At the DFT-HSE06 level, the (110) surface of Ti3Cu2Ga (P4/mmm) (5.9 Å film) shows an electronic DOS in a window of about ±0.2 eV centered on the Fermi energy of 0.639 states/eV per atom.

According to DFT-HSE06, HfTi₂C₂N(11-20) (P3m1) (6.2 Å slab) has an E_vac − EF of 3.2 eV.

At the DFT-r2SCAN level, BaPtSn₃ (I4mm) shows a lattice parameter along the a axis of 4.930 Å and a length of lattice vector c of 11.17 Å. When it is measured, a = 4.85 Å (single crystal, single-crystal X-ray diffraction).

According to PET-OMAD-S (machine-learned potential), Zn(Al) in Ag₂AlGaTe₄ (I-4) (1 of 4 replaced) has a substitution energy of 0.3 eV.

At the DFT-PBEsol level, MnSi₂(001) (I4/mmm) (7.3 Å slab) shows a net magnetic moment μ of 0.0 μB per atom.

At the HISS level, K₂AgVS₄(010) (Fddd) (9.6 Å slab) shows an E_vac − E_VBM of 5.7 eV.

According to r²SCAN+rVV10, neutral V(S) (site 4 of 8) in Hf₂TiSnS₈ (P3m1) (calculated in a cell of 36 atoms) has a net magnetic moment of the simulation cell (spin only) of 1.949 μB and a largest atomic spin magnetic moment of 0.531 μB.

According to SG4, the (110) surface of ZnSnBi2 (I-42d) (4.6 Å film) (remark: doubtful: it includes the strain energy of another functional's geometry) has a surface formation energy of 0.4 J/m2.

According to DFT-PBEsol, Pt₅Cu(100) (C2/m) (5.8 Å slab) has an E_vac − EF of 5.8 eV.

According to DFT-r2SCAN, neutral Heᵢ in Pd₃SbO₈ (R-3m) (calculated in a cell of 24 atoms) has a maximum host-atom displacement Δr_max of 0.040 Å.

At the DFT-HSE06 level, a neutral Te vacancy (site 1 of 3) in Y6InTe5 (C2/m) (36-atom cell, from the pure elements) (remark: doubtful: it includes the strain energy of another functional's geometry) shows a formation energy E_f of 4.0 eV.

At the PET-OMat-S (machine-learned potential) level, a neutral W-on-Ni antisite (site 2 of 2) in WPtNi2 (I-4m2) (36-atom cell, from the pure elements) shows a formation energy E_f of 1.0 eV.

According to DFT-r2SCAN, the (010) surface of Cu5Sb (C2/m) (5.6 Å film) has a surface formation energy of 1.1 J/m2.

According to DFT-PBEsol, Ga(V) in kagome-staircase Ni₃V₂O₈ (1 of 4 replaced) has a substitution energy of 3.5 eV.

At the DFT (LDA) level, neutral V(Cs) in Cs₂LiTlCl₆ (Fm-3m) (vs. pure elements, 30 atoms/cell) (remark: doubtful: it includes the strain energy of another functional's geometry) shows a formation energy E_f of 6.4 eV.

At the DFT-r2SCAN level, WMoRu₅Co (Amm2) shows an electronic DOS in a window of about ±0.4 eV centered on the Fermi energy of 0.869 states/eV per atom.